{"compound": "Ti4Si3Ge", "space_group": "No. 10", "system": "+1% equibiaxial strain in (100)", "method": "PET-OMAD-S (machine-learned potential)", "average volume per atom [A^3/atom]": 14.5}
{"compound": "HfZrO4", "space_group": "P-4m2", "system": "-1.6% biaxial strain in the (001) plane", "method": "PBEsol", "lattice parameter along the a axis [Å]": 3.512, "length of lattice vector c [Å]": 5.193, "mass per unit volume [g cm⁻³]": 8.652, "avg. NN distance rNN [Å]": 2.051, "minimum first-shell distance around Zr [Å]": 2.057, "distance from Zr to its farthest first-shell neighbor [Å]": 2.057}
{"compound": "ZrCl", "system": "sheet, +0.8% biaxial strain in its plane", "method": "PBE", "remark": "doubtful", "DOS near EF (about ±0.2 eV) [states/eV per atom]": 0.229}
{"compound": "Al4TeSe2S", "system": "sheet, +2% uniaxial strain in its plane, at right angles to a shortest lattice vector", "method": "PET-OMAD-S+D3(BJ) (machine-learned potential)", "strain energy Es [meV per atom]": 2.068, "uniaxial membrane stress (negative in compression) [N/m]": 1.149}
{"compound": "SnMoN2Br2", "space_group": "No. 187", "method": "PBE", "remark": "doubtful", "net magnetic moment μ [μB per atom]": 0.17}
{"compound": "Ti4PdNi3Si4", "space_group": "No. 6", "method": "PBEsol", "ΔHf [eV atom⁻¹]": -0.91}
{"compound": "SbNb2AsO10", "space_group": "No. 6", "system": "+2.4% equibiaxial strain in (001)", "method": "BLYP", "calculated Eg [eV]": 0.00}
{"compound": "HfTi2NbN4", "space_group": "P2/m", "method": "AM05", "average volume per atom [A^3/atom]": 10.2}
{"compound": "rhombohedral cesium germanium bromide", "space_group": "No. 160", "method": "PBE", "mass per unit volume [g cm⁻³]": 3.906, "avg. NN distance rNN [Å]": 2.865, "lattice parameter along the a axis [Å]": 8.015, "length of lattice vector c [Å]": 10.21, "average Br-site bond length (first coordination sphere) [Å]": 2.579, "measured": "a = 7.899, c = 9.998 Å (powder X-ray diffraction)"}
{"compound": "GeSi3O8", "space_group": "No. 81", "method": "PET-OMAD-S (machine-learned potential)", "average volume per atom [A^3/atom]": 15.3}
{"compound": "silver orthovanadate", "space_group": "No. 15", "system": "-1.5% equibiaxial strain in (001)", "method": "r2SCAN", "average volume per atom [A^3/atom]": 14.3, "measured": "unstrained Ag3VO4 (C2/c): volume 14.55 Å³/atom (153 K, diffraction)"}
{"compound": "BaSrRu2O6", "space_group": "Imm2", "system": "-2% biaxial strain in the (001) plane", "method": "SevenNet-l3i5 (machine-learned potential)", "average volume per atom [A^3/atom]": 12.8}
{"compound": "BiAlSe3", "space_group": "No. 161", "method": "PBE+D3(BJ)", "average volume per atom [A^3/atom]": 24.8}
{"compound": "WMoS4", "space_group": "No. 187", "system": "+2.4% [11-20] uniaxial strain", "method": "PBE+D3(BJ)", "average volume per atom [A^3/atom]": 17.6}
{"compound": "BaPbO2S", "space_group": "P4/mmm", "system": "at 3 GPa", "method": "PBE", "relative change in volume ΔV/V0 [%]": -3.896}
{"compound": "Nb4AsP3", "space_group": "No. 8", "system": "(100)-plane biaxial strain: +1.6%, cell clamped out of plane", "method": "PET-MAD-S 1.6 (machine-learned potential)", "strain energy Es [meV per atom]": 10.66, "average in-plane stress (tensile positive) [GPa]": 6.271}
{"compound": "ZnSiN2", "space_group": "P3m1", "method": "MACE-MPA-0 (machine-learned potential)", "average volume per atom [A^3/atom]": 10.9}
{"compound": "InGa2AlO6", "space_group": "No. 146", "system": "(0001)-plane biaxial strain: +2.4%, cell clamped out of plane", "method": "PBEsol", "remark": "doubtful", "harmonic mean of the directional hole effective masses [m_0]": 1.692}
{"compound": "NbSiC2", "space_group": "No. 156", "system": "+1.5% [1-100] uniaxial strain", "method": "PBEsol", "DOS near EF (about ±0.4 eV) [states/eV per atom]": 0.406, "strain energy Es [meV per atom]": 2.301, "uniaxial stress (tension positive) [GPa]": 4.326}
{"compound": "aluminum nitride", "system": "-2.4% [11-20] uniaxial strain", "method": "PBEsol", "calculated Eg [eV]": 4.27, "measured": "unstrained AlN (wurtzite, P63mc): band gap 6.2 eV (298 K)"}
{"compound": "ZrTaCN", "space_group": "No. 123", "method": "PBEsol", "lowest optical-branch frequency at the BZ center (negative for an imaginary mode) [cm-1]": 176.6}
{"compound": "TiHfCN", "space_group": "No. 160", "method": "r2SCAN", "remark": "doubtful", "length of lattice vector c [Å]": 15.35}
{"compound": "titanium diselenide", "system": "two-dimensional crystal", "method": "r2SCAN", "lowest optical-branch frequency at the BZ center (negative for an imaginary mode) [cm-1]": 128.8}
{"compound": "CrVO4-type PVO4", "space_group": "No. 63", "system": "-3.6% [100] uniaxial strain", "method": "PBE", "remark": "not the ground state", "net magnetic moment μ [μB per atom]": 0.33}